DFT results

Ba3Co4O12Sr in #6, opposite spins on successive (001) layers / GGA-PBEsol / magnetic moment 0.00 μB/atom
CHfSiSn in #8, at 0.5 gigapascals / GGA-PBEsol / mean atomic volume 17.7 Å³ per atom
ScSbSe2Te, sheet, +2% biaxial strain in its plane / GGA-PBE (remark: doubtful) / electron affinity 5.07 eV
ReS4Ta in #187 / PBE+D3(BJ) / mean atomic volume 17.9 Å³ per atom
rutile F2Mg in #136, (001)-plane biaxial strain: -0.8% / HSE06@PBE / computed Eg (direct) 9.154 eV; vs experimental value: unstrained F2Mg (P42/mnm): band gap = 12.4 eV (reflectance)
NiSnAs2 in R3m, +1% uniaxial strain along [11-20] / GGA-PBE / mean atomic volume 23.6 Å³ per atom
MoN2Zr in #123 / r²SCAN / lowest Γ-point phonon frequency excluding acoustic modes (imaginary reported as negative) -135.9 cm^-1
GeIrPd in #129, cell parameters taken from PdNiGe / GGA-PBE / computed band gap 0.00 eV
Mo2NbS8W in #44 / PBE+D3(BJ) / computed band gap 0.00 eV
CdPbS2 in #123, at 2 gigapascals / GGA-PBE / lowest Γ-point phonon frequency excluding acoustic modes (imaginary reported as negative) 33.99 cm^-1
F4KNaNi in #42, (110)-plane biaxial strain: -1% / GGA-PBE / mean atomic volume 14.3 Å³ per atom
CdCu2O4Sn in #164, (0001)-plane biaxial strain: +1.5% / HSE / computed band gap 0.00 eV